orthorhombic TeSeO4 (space group Pmc21) was studied in mTASK, where its onset of strong absorption (10 per μm) equals 5.160 eV, its reflectance at 589 nm equals 10.59 %, its refractive index at 589 nm equals 1.965, its extinction coefficient at 589 nm equals 0.000, its refractive index at 193 nm equals 2.290 and its extinction coefficient at 193 nm equals 0.971.
AlBiTaNbO8 (space group P2) was studied in TASK, where its onset of strong absorption (10 per μm) equals 3.928 eV, its reflectance at 589 nm equals 15.00 %, its refractive index at 589 nm equals 2.264, its extinction coefficient at 589 nm equals 0.000, its refractive index at 193 nm equals 2.376 and its extinction coefficient at 193 nm equals 1.065.
monoclinic GaAl2N3 (space group Cc) was studied in HLE16, where its onset of strong absorption (10 per μm) equals 5.031 eV, its reflectance at 589 nm equals 12.80 %, its refractive index at 589 nm equals 2.114, its extinction coefficient at 589 nm equals 0.000, its refractive index at 193 nm equals 2.841 and its extinction coefficient at 193 nm equals 0.503. In the lab, GaAl2N3 (alloy, P63mc) shows a refractive index of 2.174 (film, in the basal plane, prism coupling at 632.8 nm).
monoclinic YScTa2O8 (space group P2) was studied in CAM-B3LYP, where its onset of strong absorption (10 per μm) equals 9.199 eV, its reflectance at 589 nm equals 9.172 %, its refractive index at 589 nm equals 1.869, its extinction coefficient at 589 nm equals 0.000, its refractive index at 193 nm equals 2.060 and its extinction coefficient at 193 nm equals 0.000.
tetragonal MgSO4 (space group I-4) was studied in GGA-PBEsol, where its onset of strong absorption (10 per μm) equals 7.720 eV, its reflectance at 589 nm equals 3.694 %, its refractive index at 589 nm equals 1.476, its extinction coefficient at 589 nm equals 0.000, its refractive index at 193 nm equals 1.654 and its extinction coefficient at 193 nm equals 0.005. In the lab, MgSO4 (orthorhombic) shows a refractive index of 1.56 (at 589 nm, 298 K).
ZnHfN2 (space group Fdd2) was studied in r²SCAN, where its onset of strong absorption (10 per μm) equals 3.875 eV, its reflectance at 589 nm equals 20.35 %, its refractive index at 589 nm equals 2.644, its extinction coefficient at 589 nm equals 0.000, its refractive index at 193 nm equals 2.563 and its extinction coefficient at 193 nm equals 2.055.
monoclinic Ag3TeSe2SF (space group Cm) was studied in HSE, where its onset of strong absorption (10 per μm) equals 2.492 eV, its reflectance at 589 nm equals 20.96 %, its refractive index at 589 nm equals 2.689, its extinction coefficient at 589 nm equals 0.017, its refractive index at 193 nm equals 1.983 and its extinction coefficient at 193 nm equals 1.110.
orthorhombic Rb2LiSb (space group Cmcm) was studied in PBE0, where its onset of strong absorption (10 per μm) equals 2.864 eV, its reflectance at 589 nm equals 20.92 %, its refractive index at 589 nm equals 2.686, its extinction coefficient at 589 nm equals 0.006, its refractive index at 193 nm equals 1.113 and its extinction coefficient at 193 nm equals 1.049.
Within MVS, Mg2Ga2AlVS6Se2 (space group Cm) is found to have an onset of strong absorption (10 per μm) of 3.169 eV, a reflectance at 589 nm of 16.35 %, a refractive index at 589 nm of 2.358, an extinction coefficient at 589 nm of 0.005, a refractive index at 193 nm of 2.434 and an extinction coefficient at 193 nm of 1.250.
Pt substituting for Mg (Pt_Mg) in MgGeO3 ilmenite (1/8 substitution) was studied in LAK, where its onset of strong absorption (10 per μm) equals 4.873 eV, its reflectance at 589 nm equals 9.430 %, its refractive index at 589 nm equals 1.886, its extinction coefficient at 589 nm equals 0.000, its refractive index at 193 nm equals 2.026 and its extinction coefficient at 193 nm equals 0.352.
monoclinic PdGeSe3 (space group C2/m) was studied in HSE, where its onset of strong absorption (10 per μm) equals 2.363 eV, its reflectance at 589 nm equals 33.12 %, its refractive index at 589 nm equals 3.704, its extinction coefficient at 589 nm equals 0.150, its refractive index at 193 nm equals 2.199 and its extinction coefficient at 193 nm equals 1.720.
Within MGGAC, trigonal LiRhSe2 (space group P-3m1) is found to have an onset of strong absorption (10 per μm) of 1.587 eV, a reflectance at 589 nm of 37.52 %, an extinction coefficient at 589 nm of 1.399 and a refractive index at 193 nm of 2.009.
trigonal GaGeS3 (space group P-31m) was studied in HSE06+D3, where its onset of strong absorption (10 per μm) equals 2.991 eV, its reflectance at 589 nm equals 22.40 %, its refractive index at 589 nm equals 2.797, its extinction coefficient at 589 nm equals 0.000, its refractive index at 193 nm equals 2.679 and its extinction coefficient at 193 nm equals 1.603.
Within HSE06+D3(BJ), SbAs5S3Se6 (space group Cm) is found to have an onset of strong absorption (10 per μm) of 1.474 eV, a reflectance at 589 nm of 53.76 %, a refractive index at 589 nm of 5.641, an extinction coefficient at 589 nm of 2.166, a refractive index at 193 nm of 0.715 and an extinction coefficient at 193 nm of 1.862.
SrCa3Zr4O12 (space group Pm) was studied in DD-r²SCANH, where its onset of strong absorption (10 per μm) equals 6.702 eV, its reflectance at 589 nm equals 10.31 %, its refractive index at 589 nm equals 1.946, its extinction coefficient at 589 nm equals 0.000, its refractive index at 193 nm equals 2.514 and its extinction coefficient at 193 nm equals 0.011.
Within GGA-PBEsol, tetragonal Ba3PdO4 (space group I4/mmm) is found to have an onset of strong absorption (10 per μm) of 3.094 eV, a reflectance at 589 nm of 21.18 %, a refractive index at 589 nm of 2.705, an extinction coefficient at 589 nm of 0.020, a refractive index at 193 nm of 1.894 and an extinction coefficient at 193 nm of 1.242.
Within GGA-PBEsol, alpha-PbO2-type GeO2 (space group Pbcn) is found to have an onset of strong absorption (10 per μm) of 4.591 eV, a reflectance at 589 nm of 15.17 %, a refractive index at 589 nm of 2.274, an extinction coefficient at 589 nm of 0.063, a refractive index at 193 nm of 2.452 and an extinction coefficient at 193 nm of 0.601. As measured, GeO2 (phase not stated) has a refractive index of 2.016 (at 589 nm, 6-coordinate polymorph).
HfSn2S6 (space group C2/m) was studied in r²SCAN+D3(BJ), where its onset of strong absorption (10 per μm) equals 2.411 eV, its reflectance at 589 nm equals 28.19 %, its refractive index at 589 nm equals 3.248, its extinction coefficient at 589 nm equals 0.217, its refractive index at 193 nm equals 2.843 and its extinction coefficient at 193 nm equals 2.240.
Within HLE17, monoclinic BeAg2SiTe2Se2 (space group C2) is found to have an onset of strong absorption (10 per μm) of 2.476 eV, a reflectance at 589 nm of 25.53 %, a refractive index at 589 nm of 3.038, an extinction coefficient at 589 nm of 0.112, a refractive index at 193 nm of 1.949 and an extinction coefficient at 193 nm of 1.732.
orthorhombic In5Sb2PS3 (space group Pmm2) was studied in TM, where its onset of strong absorption (10 per μm) equals 2.013 eV, its reflectance at 589 nm equals 31.45 %, its refractive index at 589 nm equals 3.469, its extinction coefficient at 589 nm equals 0.521, its refractive index at 193 nm equals 1.089 and its extinction coefficient at 193 nm equals 1.965.
monoclinic Mg3SnSTe2Se (space group Cm) was studied in OFR2, where its onset of strong absorption (10 per μm) equals 1.857 eV, its reflectance at 589 nm equals 41.10 %, its refractive index at 589 nm equals 4.125, its extinction coefficient at 589 nm equals 1.321, its refractive index at 193 nm equals 1.701 and its extinction coefficient at 193 nm equals 2.283.
Within GGA-PBEsol, monoclinic BiSb3O2S4 (space group Cm) is found to have an onset of strong absorption (10 per μm) of 1.675 eV, a reflectance at 589 nm of 45.06 %, a refractive index at 589 nm of 4.515, an extinction coefficient at 589 nm of 1.567, a refractive index at 193 nm of 1.269 and an extinction coefficient at 193 nm of 1.867.
Within EV93, I substituting for Cl (I_Cl) (site 1 of 2) in tetragonal Cs2NiBrCl5 (space group I4mm) (5% I substitution) is found to have an onset of strong absorption (10 per μm) of 1.223 eV, an extinction coefficient at 589 nm of 0.522, a refractive index at 193 nm of 1.802 and an extinction coefficient at 193 nm of 0.002.
orthorhombic CsH2I (space group Pmmn) was studied in r²SCAN, where its onset of strong absorption (10 per μm) equals 5.175 eV, its reflectance at 589 nm equals 7.244 %, its refractive index at 589 nm equals 1.736, its extinction coefficient at 589 nm equals 0.000, its refractive index at 193 nm equals 1.824 and its extinction coefficient at 193 nm equals 0.842.
Within TASK, tetragonal CsK3Te2Cl8I4 (space group P-4m2) is found to have an onset of strong absorption (10 per μm) of 2.747 eV, a reflectance at 589 nm of 14.98 %, a refractive index at 589 nm of 2.263, an extinction coefficient at 589 nm of 0.000, a refractive index at 193 nm of 1.742 and an extinction coefficient at 193 nm of 1.016.
triclinic CaGe2O5 was studied in GW (G0W0 from r²SCAN), where its onset of strong absorption (10 per μm) equals 6.241 eV, its reflectance at 589 nm equals 8.865 %, its refractive index at 589 nm equals 1.848, its extinction coefficient at 589 nm equals 0.000, its refractive index at 193 nm equals 2.180 and its extinction coefficient at 193 nm equals 0.182.
cubic Mg4Te3SO16 (space group P-43m) was studied in HSE, where its onset of strong absorption (10 per μm) equals 5.904 eV, its reflectance at 589 nm equals 2.903 %, its refractive index at 589 nm equals 1.411, its extinction coefficient at 589 nm equals 0.000, its refractive index at 193 nm equals 1.612 and its extinction coefficient at 193 nm equals 0.411.
triclinic Ga2AlAsSb2 (space group P1) was studied in HSE12, where its onset of strong absorption (10 per μm) equals 2.284 eV, its reflectance at 589 nm equals 34.89 %, its refractive index at 589 nm equals 3.862, its extinction coefficient at 589 nm equals 0.295, its refractive index at 193 nm equals 1.221 and its extinction coefficient at 193 nm equals 2.839.
orthorhombic In3GaSc2P6 (space group C222) was studied in HSE, where its onset of strong absorption (10 per μm) equals 2.975 eV, its reflectance at 589 nm equals 27.29 %, its refractive index at 589 nm equals 3.187, its extinction coefficient at 589 nm equals 0.000, its refractive index at 193 nm equals 1.667 and its extinction coefficient at 193 nm equals 1.791.
Within HSE, SiC2N4 (space group Pn-3m) is found to have an onset of strong absorption (10 per μm) of 5.796 eV, a reflectance at 589 nm of 5.372 %, a refractive index at 589 nm of 1.603, an extinction coefficient at 589 nm of 0.000, a refractive index at 193 nm of 2.428 and an extinction coefficient at 193 nm of 1.444.
monoclinic Zn6TeSe5 (space group C2) was studied in GGA-PBEsol, where its onset of strong absorption (10 per μm) equals 2.516 eV, its reflectance at 589 nm equals 34.25 %, its refractive index at 589 nm equals 3.804, its extinction coefficient at 589 nm equals 0.259, its refractive index at 193 nm equals 1.525 and its extinction coefficient at 193 nm equals 2.313.
monoclinic Te3SeO8 (space group Pm) was studied in evGW@r²SCAN, where its onset of strong absorption (10 per μm) equals 5.668 eV, its reflectance at 589 nm equals 11.96 %, its refractive index at 589 nm equals 2.057, its extinction coefficient at 589 nm equals 0.000, its refractive index at 193 nm equals 2.892 and its extinction coefficient at 193 nm equals 0.911.